orthorhombic CaMgO2 (Imma, orthorhombic) by DFT (PBE) → V/N 12.0 A^3/atom
Pd, at 10 GPa by LAK → computed band-gap energy 0.00 eV; vs observed: Pd (Fm-3m) at ambient pressure: band gap 0 eV (a metal, no gap)
cubic perovskite BaCrO3 (Pm-3m, cubic) by PET-OMat-S (machine-learned potential) (remark: not the ground state) → V/N 12.6 A^3/atom
orthorhombic HfZrTi2Se8 (C222, orthorhombic), -2.25% biaxial strain in the (010) plane by r2SCAN meta-GGA → cell parameter a 7.206 angstrom, length of lattice vector b 11.35 angstrom, cell parameter along the c axis 7.208 angstrom, mass density 5.620 g cm⁻³, nearest-neighbor distance averaged over all atoms 2.547 angstrom, minimum first-shell distance around Ti 2.536 angstrom
monoclinic Mn5O8 (C2/m, monoclinic) by DFT (PBEsol) → formation enthalpy -1.74 eV/atom
orthorhombic BaIn2Al2 (Imm2, orthorhombic), +3.6% biaxial strain in the (001) plane, other dimensions held by r2SCAN+D3(BJ) → near-Fermi-level density of states (DOS, window half-width ≈ 0.2 eV) 0.291 states/eV per atom
orthorhombic AuLi2Cl3 (Cmcm, orthorhombic) by DFT (PBEsol) → mass density 4.766 g cm⁻³, nearest-neighbor distance averaged over all atoms 2.435 angstrom, cell parameter a 3.639 angstrom, length of lattice vector b 20.21 angstrom, cell parameter along the c axis 6.012 angstrom, mean distance between the lithium site and the 5 closest atoms 2.528 angstrom
TaCrC2 (P-6m2), at 5 GPa by r2SCAN+rVV10 → computed band-gap energy 0.00 eV
orthorhombic tridymite (SiO2) (C2221), +3% uniaxial strain along [010] by revPBE → V/N 16.4 A^3/atom; vs observed: unstrained SiO2 (C2221): volume 15.08 Å³/atom (diffraction)
rhombohedral Al2AsSb (R3m, rhombohedral) by DFT (PBEsol) → orientationally averaged effective hole mass (harmonic average) 0.191 m₀
cubic Na4H3F (Pm-3m, cubic), +1% uniaxial strain along [110] by rev-vdW-DF2 → electron effective mass m* 0.42 m₀
Si3Ge2C3 (Cmm2), +1.5% biaxial strain in the (001) plane by PET-MAD-S 1.6 (machine-learned potential) → V/N 13.6 A^3/atom